TcAu2Tl5 (P321), treated as non-magnetic | r²SCAN | cell volume per atom 26.6 Å3/atom
LiNdCu2O4 (P42/mmc) | HSE (remark: 4f levels left out) | calculated bandgap energy 2.66 eV
Li2Pt5Al (Pbam) | r²SCAN | crystal density 15.10 g/cc | decomposition energy (negative if stable) 45 meV per atom | crystal binding energy relative to isolated atoms 5.09 eV atom⁻¹ | density of states at the Fermi level 0.36 per eV per atom
Cr3HfV2Te6 (P-31m) | r2SCAN with spin-orbit coupling in second variation | μ_orb of the most magnetic atom (r2SCAN) 0.030 Bohr magnetons
AuGaSiO5 (Pmma) | r2SCAN+rVV10 | cell volume per atom 12.3 Å3/atom
ScGa2CrSe6 (Cm) | r2SCAN+rVV10 | E_f -1.04 eV atom⁻¹
Ni2HfZrS6 (P-3m1) | r2SCAN+rVV10 | crystal density 5.18 g/cc | decomposition energy (negative if stable) 63 meV per atom | crystal binding energy relative to isolated atoms 5.31 eV atom⁻¹ | density of states at the Fermi level 0.19 per eV per atom
V6InSn (Pmma) | r²SCAN | elastic shear modulus 68 GPa | Young modulus 172 GPa
Cu4OI2 (I-42m) | r2SCAN+rVV10 | crystal density 6.06 g/cc | decomposition energy (negative if stable) 44 meV per atom | crystal binding energy relative to isolated atoms 3.48 eV atom⁻¹
rhombohedral indium oxide | r2SCAN+rVV10 | cell volume per atom 12.6 Å3/atom; vs lab value: volume = 12.61 Å³/atom (diffraction)
Cu3O4 (Pm-3n) | r2SCAN+U (remark: the magnetic order is undecided) | maximum local moment m_max 0.45 Bohr magnetons | spontaneous magnetization 0.02 T | abs(P(EF)) 16 % | FM stabilisation energy against the most favourable competing order -17 meV per magnetic atom
GaSnSbSe5 (C2/m), treated as non-magnetic | r2SCAN+rVV10 | cell volume per atom 27.9 Å3/atom
PtHfIrO6 (P21/c) | r²SCAN | E_f -1.74 eV atom⁻¹
Cr6CN3 (R3) | GGA-PBEsol | cell volume per atom 8.9 Å3/atom
ZnBe4Te5 (P42/mmc) | r2SCAN+rVV10 | net spin moment 0.00 μB/atom
Mg3Al3N5 (P2/m) | derived from DFT (r2SCAN) | band gap of the r2SCAN starting point for G0W0 2.72 eV